According to CAM-B3LYP, B3 BeSe (on the r2SCAN structure) has a calculated band gap of 6.43 eV. In experiments on it, the band gap is 4.0 eV.

According to rVV10, zinc-blende ZnS has a calculated band gap of 1.76 eV. In the lab, ZnS (F-43m) shows a band gap of 3.6 eV (sphalerite).

At the HSE06 with spin-orbit coupling level, rock-salt KF (on the r2SCAN structure) shows a calculated band gap of 8.24 eV. In the lab, it shows a band gap of 10.8 eV.

According to HSE06+D3, Ba3GeS5 in Pnma has a calculated band gap of 3.21 eV. As measured, it has a band gap of 3.0 eV (orthorhombic, single crystal).

According to DFT-HSE06, demicheleite-(I) (BiSI) in Pnma (on the r2SCAN+rVV10 structure) has a calculated band gap of 2.47 eV. When BiSI (Pnma) is measured, the optical gap is 1.56 eV (light polarised E parallel to c).

At the DFT-HSE06 level, rock-salt AgBr shows a calculated band gap of 2.04 eV. In experiments on it, the band gap is 2.5 eV (powder, UV-vis diffuse reflectance).

According to HSE06+D3, alpha-InCl in P213 has a calculated band gap of 2.58 eV.

At the HSE06 with spin-orbit coupling level, Cs2CdSn3Se8 in P212121 (on the r2SCAN+rVV10 structure) shows a calculated band gap of 1.93 eV. When it is measured, the band gap is 2.16 eV (orthorhombic).

According to B3LYP, K2B4O7 in P-1 has a calculated band gap of 6.69 eV.

At the DFT-HSE06 level, CsDyCdSe3 in Cmcm (remark: 4f levels left out) shows a calculated band gap of 3.07 eV. Measurements on it find a band gap of 2.57 eV (single crystal, (010) face).

At the r2SCANh level, wurtzite-stannite Cu2CdGeS4 in Pmn21 shows a calculated band gap of 1.55 eV. In experiments on Cu2CdGeS4 (Pmn21), the band gap is 2.05 eV (orthorhombic wurtzite-like, quoted from earlier experiment).

According to G₀W₀@PBE, ZnTe in F-43m (on the r2SCAN+rVV10 structure) has a calculated band gap of 2.34 eV. In the lab, it shows a band gap of 2.25 eV (cubic, 300 K).

At the HSE06 with spin-orbit coupling level, pyrite-type RuS2 (on the r2SCAN structure) shows a calculated band gap of 1.71 eV. In experiments on it, the band gap is 1.4 eV.

At the B3LYP level, demicheleite-(Cl) (BiSCl) in Pnma (remark: it relaxed far from the starting structure) shows a calculated band gap of 3.00 eV. Experiment gives it a band gap of 1.9 eV (powder).

According to r2SCAN-L, chalcopyrite CuGaS2 in I-42d has a calculated band gap of 0.97 eV. Experiment gives it a band gap of 2.49 eV (chalcopyrite, direct).

According to HSEsol, AlVTe2O8 in P21/c has a calculated band gap of 4.08 eV. When it is measured, the band gap is 2.9 eV (UV-vis diffuse reflectance).